When a neutral vacancy on the indium sublattice (VIn) in indium gallium aluminum nitride (InGa<sub>3</sub>AlN<sub>5</sub>) [Imm2] (50-atom cell) is calculated with r²SCAN, the total magnetization of the cell is 3 Bohr magnetons and the maximum local spin moment is 0.636 Bohr magnetons. We ran HSE on gallium-site selenium (SeGa) in wurtzite gallium(III) phosphide [P6<sub>3</sub>mc] (4.17% Se) and found that its computed largest gap near E<sub>F</sub> is 0.601 eV, its computed HOMO-LUMO gap is 0.000 eV, its total magnetization of the cell is 1 Bohr magnetons and its maximum local spin moment is 0.207 Bohr magnetons. In experiments on GaP (wurtzite, P63mc), the band gap is 2.13 eV (nanostructure, 4 K). When a neutral vacancy on the calcium sublattice (VCa) (9-fold site) in Ca<sub>5</sub>Si<sub>2</sub>Bi [Fmmm] (32-atom cell, from the pure elements) is calculated with r²SCAN, the defect formation enthalpy ΔH<sub>f</sub> is 1.69 eV. When silver-site cadmium (CdAg) in Ba-Mg-Ag-Zn compound BaMg<sub>2</sub>AgZn [I4mm] (1 in 9) is calculated with HSE, the density of states N(E) averaged over approximately E<sub>F</sub> ± 0.4 eV is 0.581 states/eV per atom. When indium-site magnesium (MgIn) in InBi (indium bismuthide) [P4/nmm] (1 in 16) is calculated with DFT-LDA (remark: doubtful), the density of states N(E) averaged over approximately E<sub>F</sub> ± 0.4 eV is 0.366 states/eV per atom. We ran HSE on the (010) surface of Zr2Ti3N5 [Immm] (6.6 Å film) (remark: doubtful: it includes the strain energy of another functional's geometry) and found that its surface energy per unit area is 1.39 J/m2. When the InAl<sub>3</sub>As<sub>2</sub>Sb<sub>2</sub>(11-20) surface [R3m] (6.4 Å film) is calculated with GGA-PBEsol, the IP is 5.03 eV. We ran r²SCAN on the ordered ZrIn<sub>0.5</sub>Al<sub>0.5</sub>(100) surface [I4/mmm] (8.6 Å film) and found that its work function is 3.84 eV. We ran AM05 on a neutral vacancy on the indium sublattice (VIn) (next to 4 P) in In<sub>3</sub>GaP<sub>2</sub>Sb<sub>2</sub> [R3m] (32-atom cell) and found that its density of states N(E) averaged over approximately E<sub>F</sub> ± 0.4 eV is 0.267 states/eV per atom. When N substituting for O in La3AlO [Pm-3m] (1 in 8) is calculated with OFR2, the density of states N(E) averaged over approximately E<sub>F</sub> ± 0.4 eV is 0.637 states/eV per atom. We ran MACE-MPA-0 (machine-learned potential) on Ba3Pb5Si4O16 [Pm] and found that its maximum zone-centre phonon frequency ω<sub>max</sub> of the modelled cell is 871.0 cm⁻¹. When the (001) facet of Y-Ir-Sn compound YIrSn [Pnma] (4.0 Å film) is calculated with SevenNet-l3i5 (machine-learned potential), the surface energy per unit area is 0.89 J/m2. We ran HSE06+D3(BJ) on P substituting for S (site 2 of 3) in Ga6Al2Se5S3 [P3m1] (1 in 9) and found that its computed HOMO-LUMO gap is 0.694 eV, its total magnetization of the cell is 1 Bohr magnetons and its maximum local spin moment is 0.269 Bohr magnetons. We ran GGA-PBEsol on the (10-10) facet of Sc-Pt-Sn compound Sc<sub>3</sub>Pt<sub>2</sub>Sn<sub>3</sub> [P-62m] (12.8 Å film) and found that its density of states N(E) averaged over approximately E<sub>F</sub> ± 0.2 eV is 0.509 states/eV per atom. We ran HSE on a neutral vacancy on the fluorine sublattice (VF) (site 3 of 3) in manganese zinc fluoride (Mn<sub>3</sub>ZnF<sub>8</sub>) [C222] (36-atom cell) (remark: not the ground state) and found that its computed largest gap near E<sub>F</sub> is 1.872 eV, its computed HOMO-LUMO gap is 1.872 eV, its total magnetization of the cell is 44 Bohr magnetons and its maximum local spin moment is 4.491 Bohr magnetons. When Sn substituting for Ga (site 2 of 2) in In2Ga3AlAs6 [P-4m2] (1 in 6) is calculated with r²SCAN, the a-axis lattice constant is 4.159 Å, the unit-cell parameter c is 17.61 Å, the mean dopant-site bond length (CN = 4) is 2.658 Å and the relative change in volume per atom is 3.151 %. We ran SevenNet-l3i5 (machine-learned potential) on manganese copper oxide (MnCu<sub>3</sub>O<sub>4</sub>) [Fmmm] and found that its transverse sound velocity v<sub>t</sub> of the polycrystalline aggregate is 1.985 km s⁻¹ and its Debye temperature Θ<sub>D</sub> from the average sound velocity is 296.1 K. When a neutral molybdenum-on-titanium antisite defect (MoTi) (next to 11 Mo and 3 Ti) in Ti-Mo compound Ti<sub>3</sub>Mo<sub>13</sub> [Amm2] (32-atom cell) is calculated with r²SCAN, the max. displacement of host atoms is 0.027 Å. We ran r²SCAN on a neutral vacancy on the calcium sublattice (VCa) (12-fold site) in Ba-Ca-Mg compound Ba<sub>4</sub>Ca<sub>3</sub>Mg [P4/mmm] (32-atom cell, from the pure elements) (remark: doubtful: it relaxed to a cell whose proportions differ from the given one's by over 8%) and found that its defect formation enthalpy ΔH<sub>f</sub> is 0.79 eV. We ran HSE on V substituting for Sr in tetragonal SrHfO3 [I4/mcm] (1 in 8) and found that its total magnetization of the cell is 3 Bohr magnetons and its maximum local spin moment is 2.496 Bohr magnetons. When ordered Hg<sub>0.75</sub>Zn<sub>0.25</sub>Se [I-42m] is calculated with AM05, the atomic volume is 28.3 Å3/atom. We ran HSE12 on a two-dimensional (2D) nanosheet of ordered Hf<sub>0.5</sub>Ti<sub>0.5</sub>Se<sub>2</sub> [C2/m] (1 layer) and found that its computed energy band gap is 0.86 eV. We ran DFT-LDA on Al substituting for In in Ca2Zn2In [P4/mbm] (1 in 6) and found that its density of states N(E) averaged over approximately E<sub>F</sub> ± 0.4 eV is 0.607 states/eV per atom. When silver-site vanadium in chalcopyrite silver thiogallate [I-42d] (1 in 8) is calculated with mBEEF, the total magnetization of the cell is 3.926 Bohr magnetons and the maximum local spin moment is 2.922 Bohr magnetons. When wurtzite-stannite Cu<sub>2</sub>HgGeS<sub>4</sub> [Pmn2<sub>1</sub>] is calculated with PET-OMAD-S+D3(BJ) (machine-learned potential), the E<sub>f</sub> is -0.39 eV/atom. When scandium zinc tin silicide (Sc<sub>6</sub>Zn<sub>6</sub>Sn<sub>2</sub>Si) [C2/m] is calculated with r²SCAN, the mean separation ⟨d⟩ between tin and its 2 closest neighbors is 2.737 Å and the mean separation ⟨d⟩ between silicon and its 2 closest neighbors is 2.653 Å. We ran r²SCAN on the (10-11) facet of Co-Pd compound Co<sub>2</sub>Pd<sub>3</sub> [R-3m] (4.6 Å film) and found that its total magnetic moment per atom is 1.01 μ_B/atom. We ran r²SCAN on KAgReBr<sub>5</sub>Cl [P1] and found that its E<sub>f</sub> is -0.94 eV/atom. When antimony-site tellurium (TeSb) in half-Heusler ThRhSb (1 in 8) is calculated with HSE, the computed largest gap near E<sub>F</sub> is 1.077 eV and the computed HOMO-LUMO gap is 0.000 eV. When InNO<sub>2</sub> [P3<sub>1</sub>21] is calculated with GGA-PBEsol, the average electron effective mass is 0.59 mₑ. When the (010) facet of nickel zirconium germanide (Ni<sub>2</sub>Zr<sub>3</sub>Ge<sub>4</sub>) [C2/m] (8.0 Å film) is calculated with HSE, the work function is 4.28 eV. We ran PET-OMat-S (machine-learned potential) on the Ca-Cu-Al compound CaCu<sub>2</sub>Al [R-3m] and found that its E<sub>f</sub> is -0.27 eV/atom.